DFT results

Pd2AuF8 (C2/m) | hybrid DFT (HSE06) | high-frequency dielectric constant: 4.52 | refractive index (RI): 2.13 | birefringence Δn: 0.242 | below-gap reflectance: 0.130 | electronic polarizability: 20.3 Å³ per formula unit
CaP (P-6m2) | DFT (r2SCAN) | high-frequency dielectric constant: 7.53 | ionic part of the relative permittivity: 4.83 | refractive index (RI): 2.74 | birefringence Δn: 0.832 | below-gap reflectance: 0.217 | electronic polarizability: 7.93 Å³ per formula unit
CuTaO3 (C2/m) | hybrid DFT (HSE06) | high-frequency dielectric constant: 4.24 | refractive index (RI): 2.06 | birefringence Δn: 0.129 | below-gap reflectance: 0.120 | electronic polarizability: 8.52 Å³ per formula unit
Ba2PO3N (Pnma) | DFT (r2SCAN) | high-frequency dielectric constant: 3.62 | ionic part of the relative permittivity: 11.7 | refractive index (RI): 1.90 | birefringence Δn: 0.014 | below-gap reflectance: 0.097 | electronic polarizability: 12.5 Å³ per formula unit
BaAg2SiSe2S2 (C2) | r²SCAN and r²SCAN+rVV10 | high-frequency dielectric constant: 6.18 | ionic part of the relative permittivity: 5.08 | refractive index (RI): 2.49 | birefringence Δn: 0.202 | below-gap reflectance: 0.182 | electronic polarizability: 29.2 Å³ per formula unit
Cs4Au6S5 (P31m) | hybrid DFT (HSE06) | high-frequency dielectric constant: 4.19 | refractive index (RI): 2.05 | birefringence Δn: 0.214 | below-gap reflectance: 0.118 | electronic polarizability: 58.1 Å³ per formula unit
SrLaAsS (R3m) | r²SCAN and r²SCAN+rVV10 | high-frequency dielectric constant: 7.63 | ionic part of the relative permittivity: 11.6 | refractive index (RI): 2.76 | birefringence Δn: 0.239 | below-gap reflectance: 0.219 | electronic polarizability: 18.9 Å³ per formula unit
PbZrO4 (I41/a) | DFT (r2SCAN) | high-frequency dielectric constant: 6.04 | refractive index (RI): 2.46 | birefringence Δn: 0.219 | below-gap reflectance: 0.178 | electronic polarizability: 10.9 Å³ per formula unit | max. polar LO freq.: 657 cm-1
GaS (R-3m) | r²SCAN and r²SCAN+rVV10 | high-frequency dielectric constant: 5.85 | ionic part of the relative permittivity: 2.29 | refractive index (RI): 2.42 | birefringence Δn: 0.294 | below-gap reflectance: 0.172 | electronic polarizability: 6.37 Å³ per formula unit; vs experiment: GaS (P63/mmc): refractive index = 2.715 (at 633 nm); GaS (hexagonal, P63/mmc): electronic permittivity = 5.3 (along c)
Sb2S3 (P21/c) | hybrid DFT (HSE06) | high-frequency dielectric constant: 7.64 | refractive index (RI): 2.76 | birefringence Δn: 0.543 | below-gap reflectance: 0.220 | electronic polarizability: 21.4 Å³ per formula unit; vs experiment: Sb2S3 (amorphous): refractive index = 3.148 (at 633 nm, ellipsometry); Sb2S3 (phase not stated): electronic permittivity = 7.2 (single crystal, in the basal plane, 90 K, far-infrared reflectivity); Sb2S3 (stibnite, Pnma): size of the birefringence = 0.22 (single crystal, at 656 nm, difference of two measured principal indices)
CuNi(CN)4 (Cmcm) | r²SCAN+rVV10 and HSE06 | high-frequency dielectric constant: 3.07 | ionic part of the relative permittivity: 1.14 | refractive index (RI): 1.75 | birefringence Δn: 0.322 | below-gap reflectance: 0.075 | electronic polarizability: 14.1 Å³ per formula unit
Ba2(NO3)(OH)3 (P-62m) | DFT (r2SCAN) | high-frequency dielectric constant: 2.75 | ionic part of the relative permittivity: 6.00 | refractive index (RI): 1.66 | birefringence Δn: 0.048 | below-gap reflectance: 0.061 | electronic polarizability: 14.0 Å³ per formula unit; vs experiment: size of the birefringence = 0.08 (at 589.6 nm, retardation in a polarizing microscope)
Rb4Al2S5 (Pna21) | r²SCAN and r²SCAN+rVV10 | high-frequency dielectric constant: 3.37 | ionic part of the relative permittivity: 4.21 | refractive index (RI): 1.84 | birefringence Δn: 0.055 | below-gap reflectance: 0.087 | electronic polarizability: 33.1 Å³ per formula unit
Mg2C3 (Pnnm) | DFT (r2SCAN) | high-frequency dielectric constant: 5.15 | ionic part of the relative permittivity: 5.01 | refractive index (RI): 2.27 | birefringence Δn: 0.745 | below-gap reflectance: 0.151 | electronic polarizability: 8.68 Å³ per formula unit
K2B2S7 (C2/c) | DFT (r2SCAN) | high-frequency dielectric constant: 3.88 | ionic part of the relative permittivity: 2.16 | refractive index (RI): 1.97 | birefringence Δn: 0.446 | below-gap reflectance: 0.107 | electronic polarizability: 29.6 Å³ per formula unit
Th2S3-type Ti2O3 (Pnma) | hybrid DFT (HSE06) | high-frequency dielectric constant: 10.9 | refractive index (RI): 3.29 | birefringence Δn: 0.994 | below-gap reflectance: 0.285 | electronic polarizability: 8.45 Å³ per formula unit; vs experiment: Ti2O3 (R-3c): electronic permittivity = 31.2 (in the basal plane, IR reflectance oscillator fit)
SrMn3(P2O7)2 (P21/c) | hybrid DFT (HSE06) | high-frequency dielectric constant: 2.78 | refractive index (RI): 1.67 | birefringence Δn: 0.022 | below-gap reflectance: 0.062 | electronic polarizability: 24.0 Å³ per formula unit
SrMg5P4 (P-3m1) | hybrid DFT (HSE06) | high-frequency dielectric constant: 7.34 | refractive index (RI): 2.71 | birefringence Δn: 0.068 | below-gap reflectance: 0.212 | electronic polarizability: 34.5 Å³ per formula unit
CuCoTeO6 (Pc) | r²SCAN+U and HSE06 | high-frequency dielectric constant: 6.96 | ionic part of the relative permittivity: 5.74 | refractive index (RI): 2.64 | birefringence Δn: 0.232 | below-gap reflectance: 0.203 | electronic polarizability: 14.3 Å³ per formula unit
ErPS (Pnma) | DFT (r2SCAN) | high-frequency dielectric constant: 11.6 | ionic part of the relative permittivity: 7.75 | refractive index (RI): 3.41 | birefringence Δn: 0.615 | below-gap reflectance: 0.298 | electronic polarizability: 10.8 Å³ per formula unit
CdAlCl4 (P-1) | hybrid DFT (HSE06) | high-frequency dielectric constant: 2.99 | refractive index (RI): 1.73 | birefringence Δn: 0.047 | below-gap reflectance: 0.071 | electronic polarizability: 15.2 Å³ per formula unit
Al2SbAs (I-42d) | hybrid DFT (HSE06) | high-frequency dielectric constant: 9.24 | refractive index (RI): 3.04 | birefringence Δn: 0.001 | below-gap reflectance: 0.255 | electronic polarizability: 18.0 Å³ per formula unit
Sr12Al14O33 (I-4) | DFT (r2SCAN) (remark: has imaginary modes) | high-frequency dielectric constant: 2.70 | refractive index (RI): 1.64 | birefringence Δn: 0.012 | below-gap reflectance: 0.059 | electronic polarizability: 80.6 Å³ per formula unit | max. polar LO freq.: 914 cm-1
ZrSnO4 (I-4m2) | hybrid DFT (HSE06) | high-frequency dielectric constant: 3.72 | refractive index (RI): 1.93 | birefringence Δn: 0.011 | below-gap reflectance: 0.101 | electronic polarizability: 9.59 Å³ per formula unit